{"compound": "Zn3Cd2MgO6", "space_group": "#8", "method": "DFT (r2SCAN)", "unit cell dimension a [angstrom]": 12.36, "lattice parameter b [angstrom]": 3.342, "lattice parameter c [angstrom]": 7.932, "calculated density [g cm⁻³]": 5.655, "average distance from each atom to its closest neighbor [angstrom]": 2.009, "angle between the a and c axes of the conventional cell [°]": 104.1}
{"compound": "InB3N3As", "space_group": "#25", "system": "at 2 gigapascals", "method": "PBE+D3(BJ)", "unit cell dimension a [angstrom]": 2.607, "lattice parameter b [angstrom]": 6.254, "lattice parameter c [angstrom]": 8.059, "calculated density [g cm⁻³]": 3.338, "average distance from each atom to its closest neighbor [angstrom]": 1.552, "shortest center-to-vertex distance in the In coordination polyhedron [angstrom]": 2.210}
{"compound": "ZrGeO4", "space_group": "#31", "system": "biaxial ε∥ = -1.5%, (100) plane", "method": "DFT (r2SCAN)", "unit cell dimension a [angstrom]": 3.132, "lattice parameter b [angstrom]": 9.193, "lattice parameter c [angstrom]": 4.544, "calculated density [g cm⁻³]": 5.784, "average distance from each atom to its closest neighbor [angstrom]": 1.925, "shortest center-to-vertex distance in the Zr coordination polyhedron [angstrom]": 2.042}
{"compound": "FeCdMg2O4", "space_group": "#123", "system": "at 10 gigapascals", "method": "DFT (PBEsol)", "unit cell dimension a [angstrom]": 3.921, "lattice parameter c [angstrom]": 5.598, "calculated density [g cm⁻³]": 5.418, "average distance from each atom to its closest neighbor [angstrom]": 2.072, "shortest center-to-vertex distance in the Mg coordination polyhedron [angstrom]": 2.407, "first-shell Mg bond distance (max.) [angstrom]": 2.411}
{"compound": "ordered SnSe0.75S0.25Te", "system": "2D sheet", "method": "DFT (PBE)", "unit cell dimension a [angstrom]": 7.920, "average distance from each atom to its closest neighbor [angstrom]": 2.790, "vertical height h between the lowest and highest atoms [angstrom]": 3.418, "shortest center-to-vertex distance in the Sn coordination polyhedron [angstrom]": 2.664, "first-shell Sn bond distance (max.) [angstrom]": 2.948}
{"compound": "Pt4SiGe3", "space_group": "Pm", "system": "+0.5% biaxial strain in the (100) plane", "method": "DFT (PBEsol)", "unit cell dimension a [angstrom]": 5.679, "lattice parameter b [angstrom]": 3.699, "lattice parameter c [angstrom]": 6.066, "calculated density [g cm⁻³]": 13.37, "average distance from each atom to its closest neighbor [angstrom]": 2.464, "shortest center-to-vertex distance in the Ge coordination polyhedron [angstrom]": 2.482}
{"compound": "MnHoBO4", "space_group": "#26", "method": "PBE+U", "unit cell dimension a [angstrom]": 3.514, "lattice parameter b [angstrom]": 9.800, "lattice parameter c [angstrom]": 9.961}
{"compound": "HgCd6Te7", "space_group": "#160", "system": "uniaxial [0001] strain of -3%", "method": "DFT (PBE)", "unit cell dimension a [angstrom]": 4.733, "lattice parameter c [angstrom]": 77.97, "calculated density [g cm⁻³]": 5.824, "average distance from each atom to its closest neighbor [angstrom]": 2.845, "shortest center-to-vertex distance in the Te coordination polyhedron [angstrom]": 2.841, "first-shell Te bond distance (max.) [angstrom]": 2.872}
{"compound": "Al2Ru3Nb", "space_group": "#65", "system": "uniaxial [001] strain of +1.2%", "method": "DFT (PBEsol)", "unit cell dimension a [angstrom]": 4.271, "lattice parameter b [angstrom]": 12.69, "lattice parameter c [angstrom]": 3.108, "calculated density [g cm⁻³]": 8.870, "average distance from each atom to its closest neighbor [angstrom]": 2.614, "shortest center-to-vertex distance in the Nb coordination polyhedron [angstrom]": 2.641}
{"compound": "TiMo2NbS8", "space_group": "P3m1", "system": "-1% biaxial strain in the (0001) plane", "method": "PBE+D3(BJ)", "unit cell dimension a [angstrom]": 3.190, "lattice parameter c [angstrom]": 23.87, "calculated density [g cm⁻³]": 4.652, "average distance from each atom to its closest neighbor [angstrom]": 2.413, "shortest center-to-vertex distance in the S coordination polyhedron [angstrom]": 2.393, "first-shell S bond distance (max.) [angstrom]": 2.444}
{"compound": "ordered Sn0.375Si0.125Ge0.5", "space_group": "#8", "method": "DFT (PBE)", "unit cell dimension a [angstrom]": 15.76, "lattice parameter b [angstrom]": 4.294, "lattice parameter c [angstrom]": 7.405, "calculated density [g cm⁻³]": 5.031, "average distance from each atom to its closest neighbor [angstrom]": 2.545, "angle between the a and c axes of the conventional cell [°]": 117.3}
{"compound": "GaSbTe3", "space_group": "#8", "system": "at 1 gigapascals", "method": "PBE+D3(BJ)", "unit cell dimension a [angstrom]": 15.21, "lattice parameter b [angstrom]": 4.138, "lattice parameter c [angstrom]": 8.912, "calculated density [g cm⁻³]": 6.805, "average distance from each atom to its closest neighbor [angstrom]": 2.841, "avg. NN distance at the Ga site (5 neighbors) [angstrom]": 2.885}
{"compound": "ZrHf2S5Se", "space_group": "#156", "system": "biaxial ε∥ = +0.75%, (0001) plane", "method": "r2SCAN+D3(BJ)", "unit cell dimension a [angstrom]": 3.684, "lattice parameter c [angstrom]": 17.67, "calculated density [g cm⁻³]": 5.494, "average distance from each atom to its closest neighbor [angstrom]": 2.564, "shortest center-to-vertex distance in the S coordination polyhedron [angstrom]": 2.536, "first-shell S bond distance (max.) [angstrom]": 2.566}
{"compound": "wurtzite AlN", "space_group": "#186", "system": "uniaxial [11-20] strain of -0.75%", "expt.": "unstrained AlN (P63mc): a = 3.11, c = 4.982 Å (fully relaxed); unstrained AlN (hexagonal, P63mc): density 3.26 g/cm³ (theoretical)", "method": "DFT (PBE)", "unit cell dimension a [angstrom]": 3.128, "lattice parameter c [angstrom]": 5.024, "calculated density [g cm⁻³]": 3.214, "average distance from each atom to its closest neighbor [angstrom]": 1.897, "shortest center-to-vertex distance in the Al coordination polyhedron [angstrom]": 1.897, "first-shell Al bond distance (max.) [angstrom]": 1.913}
{"compound": "ordered W0.25Mo0.75S2", "space_group": "#44", "method": "r2SCAN+D3(BJ)", "unit cell dimension a [angstrom]": 3.169, "lattice parameter b [angstrom]": 24.68, "lattice parameter c [angstrom]": 5.490, "calculated density [g cm⁻³]": 5.633, "average distance from each atom to its closest neighbor [angstrom]": 2.400, "shortest center-to-vertex distance in the Mo coordination polyhedron [angstrom]": 2.400}
{"compound": "defect chalcopyrite In2ZnSe4", "system": "biaxial ε∥ = +1.5%, (001) plane", "expt.": "unstrained In2ZnSe4 (defect chalcopyrite, I-4): a = 5.711, c = 11.42 Å (298 K), density 5.36 g/cm³ (298 K)", "method": "DFT (r2SCAN)", "unit cell dimension a [angstrom]": 5.834, "lattice parameter c [angstrom]": 11.45, "calculated density [g cm⁻³]": 5.204, "average distance from each atom to its closest neighbor [angstrom]": 2.519, "shortest center-to-vertex distance in the Zn coordination polyhedron [angstrom]": 2.482, "first-shell Zn bond distance (max.) [angstrom]": 2.482}
{"compound": "InF3", "space_group": "#167", "system": "initial structure: R-3c", "expt.": "a = 5.41, c = 14.377 Å (diffraction), density 4.39 g/cm³ (hexagonal, 298 K)", "method": "DFT (PBEsol)", "unit cell dimension a [angstrom]": 5.343, "lattice parameter c [angstrom]": 14.51, "calculated density [g cm⁻³]": 4.773, "average distance from each atom to its closest neighbor [angstrom]": 2.079, "shortest interatomic distance involving In [angstrom]": 2.079}
{"compound": "AlCo6Ir2Ta3", "space_group": "#8", "system": "at 12 gigapascals", "method": "DFT (PBEsol)", "unit cell dimension a [angstrom]": 8.040, "lattice parameter b [angstrom]": 4.887, "lattice parameter c [angstrom]": 8.091, "calculated density [g cm⁻³]": 14.56, "average distance from each atom to its closest neighbor [angstrom]": 2.374, "shortest center-to-vertex distance in the Ta coordination polyhedron [angstrom]": 2.453}
{"compound": "NiCoFe2", "space_group": "#10", "method": "DFT (PBE)", "unit cell dimension a [angstrom]": 2.455, "lattice parameter b [angstrom]": 3.987, "lattice parameter c [angstrom]": 4.740, "calculated density [g cm⁻³]": 8.330, "average distance from each atom to its closest neighbor [angstrom]": 2.439, "angle between the a and c axes of the conventional cell [°]": 99.84}
{"compound": "NbTaO5", "space_group": "#25", "system": "biaxial ε∥ = -1%, (001) plane", "method": "DFT (PBE)", "unit cell dimension a [angstrom]": 3.811, "lattice parameter b [angstrom]": 7.318, "lattice parameter c [angstrom]": 6.291, "calculated density [g cm⁻³]": 6.698, "average distance from each atom to its closest neighbor [angstrom]": 1.923, "shortest center-to-vertex distance in the O coordination polyhedron [angstrom]": 1.883}
{"compound": "WBa3S6", "space_group": "#225", "method": "DFT (PBE)", "unit cell dimension a [angstrom]": 10.58, "calculated density [g cm⁻³]": 4.416, "average distance from each atom to its closest neighbor [angstrom]": 2.704}
{"compound": "InAlPAs", "space_group": "P3m1", "method": "DFT (PBE)", "unit cell dimension a [angstrom]": 4.106, "lattice parameter c [angstrom]": 6.800, "calculated density [g cm⁻³]": 4.142, "average distance from each atom to its closest neighbor [angstrom]": 2.499}
{"compound": "InCdScO4", "space_group": "#160", "system": "biaxial ε∥ = -3%, (11-20) plane", "method": "DFT (PBEsol)", "unit cell dimension a [angstrom]": 3.450, "lattice parameter c [angstrom]": 26.51, "calculated density [g cm⁻³]": 5.928, "average distance from each atom to its closest neighbor [angstrom]": 2.089, "shortest center-to-vertex distance in the O coordination polyhedron [angstrom]": 2.047, "first-shell O bond distance (max.) [angstrom]": 2.311}
{"compound": "GeSi2N4", "space_group": "#6", "system": "biaxial ε∥ = -2%, (001) plane", "method": "DFT (PBE)", "unit cell dimension a [angstrom]": 7.654, "lattice parameter b [angstrom]": 2.935, "lattice parameter c [angstrom]": 7.886, "calculated density [g cm⁻³]": 3.950, "average distance from each atom to its closest neighbor [angstrom]": 1.753, "shortest center-to-vertex distance in the Ge coordination polyhedron [angstrom]": 1.810}